Computed values

When tetragonal Mg3 Mn1 O4 [No. 139] is calculated with r2SCAN+U, the calculated E_g^dir is 3.12 eV.
When tetragonal Cd2 Hg2 Mg1 Te5 [No. 119] is calculated with HSE06, the calculated E_g^dir is 0.99 eV.
When orthorhombic Ba1 La2 O4 [No. 64] is calculated with HSE06, the calculated E_g^dir is 3.95 eV, the calculated density is 5.33 g/cm3 and the decomposition energy (negative if stable) is 203 meV atom⁻¹.
When tetragonal O4 Sn2 Ti1 [No. 135] is calculated with r²SCAN, the calculated E_g^dir is 1.28 eV. Experimentally, it has a band gap of 1.5 eV (powder, surface photovoltage spectroscopy).
When trirutile MgTa₂O₆ is calculated with HSE06, the calculated E_g^dir is 4.48 eV and the calculated band gap with SOC is 4.45 eV. Measurements on it find a band gap of 4.28 eV (absorption edge in optical transmission).
When Na2ZnSe2 [Ibam] is calculated with HSE06, the calculated E_g^dir is 2.94 eV. Experiment gives Na2ZnSe2 (Ibam) a band gap of 2.9 eV (powder, diffuse reflectance).
We ran r2SCANh on tetragonal Cd1 Ga4 Mg1 S8 [No. 81] and found that its calculated E_g^dir is 3.63 eV, its calculated band gap with SOC is 3.61 eV, its calculated density is 3.55 g/cm3 and its decomposition energy (negative if stable) is 4 meV atom⁻¹.
When monoclinic Ag1 Ga1 Se3 Zn1 [No. 8] is calculated with HSE06, the calculated E_g^dir is 1.14 eV.
We ran vdW-DF-cx on trigonal S2 Te1 Tl6 [No. 157] and found that its calculated E_g^dir is 0.95 eV.
When tetragonal Eu1 Ge1 Na2 S4 [No. 121] is calculated with HSE06, the calculated E_g^dir is 2.60 eV.
When orthorhombic O4 Sc1 Sr1 Y1 [No. 62] is calculated with HSE06, the calculated E_g^dir is 5.16 eV and the calculated band gap with SOC is 5.15 eV.
We ran HSE06 on orthorhombic O8 Sn1 Ti3 [No. 71] and found that its calculated E_g^dir is 3.38 eV.
We ran HSE06 on BiScO4 [P2/c] and found that its calculated E_g^dir is 2.59 eV.
We ran HSE06 on LiInGe₂O₆ pyroxene and found that its calculated E_g^dir is 4.55 eV.
When dysprosium gallium garnet (Dy₃Ga₅O₁₂) is calculated with HSE06 (remark: 4f levels left out), the calculated E_g^dir is 5.29 eV.
When hexagonal InGaO3 [P63/mmc] is calculated with r2SCANh, the calculated E_g^dir is 3.39 eV, the calculated density is 6.78 g/cm3 and the decomposition energy (negative if stable) is -2 meV atom⁻¹. In experiments on InGaO3 (β-Ga2O3 type, C2/m), the band gap is 3.3 eV (approximate).
When orthorhombic Cd2 Mg1 O4 Zn1 [No. 74] is calculated with HSE06, the calculated E_g^dir is 1.94 eV, the calculated band gap with SOC is 1.93 eV, the calculated density is 6.98 g/cm3 and the decomposition energy (negative if stable) is 85 meV atom⁻¹.
When BaMgO2 [P3121] is calculated with B3LYP, the calculated E_g^dir is 5.18 eV, the calculated band gap with SOC is 5.08 eV, the calculated density is 4.63 g/cm3 and the decomposition energy (negative if stable) is 21 meV atom⁻¹.
We ran HSEsol on CuMg2InS4 [Pmn21] and found that its calculated E_g^dir is 2.48 eV, its calculated band gap with SOC is 2.47 eV, its calculated density is 3.42 g/cm3 and its decomposition energy (negative if stable) is 38 meV atom⁻¹.
We ran r2SCANh on orthorhombic Ag1 Sc1 Se2 [No. 19] and found that its calculated E_g^dir is 1.70 eV, its calculated band gap with SOC is 1.69 eV, its calculated density is 5.78 g/cm3 and its decomposition energy (negative if stable) is 18 meV atom⁻¹. Measurements on Ag1 Sc1 Se2 (P212121) find a density of 5.33 g/cm³ (orthorhombic, AgErSe2 type, X-ray density).
We ran HSE06 on chalcopyrite NaPN₂ [No. 122] and found that its calculated E_g^dir is 6.31 eV, its calculated density is 3.17 g/cm3 and its decomposition energy (negative if stable) is -178 meV atom⁻¹.
We ran HSE06 on rhombohedral Ca1 N2 Zr1 [No. 166] and found that its calculated E_g^dir is 2.13 eV and its calculated band gap with SOC is 1.38 eV.
We ran r2SCAN0 on CsPrP4O12 [P21/c] (remark: 4f levels left out) and found that its calculated E_g^dir is 8.75 eV.
We ran HSE06 on AgZn2GaS4 [Pmn21] and found that its calculated E_g^dir is 2.85 eV.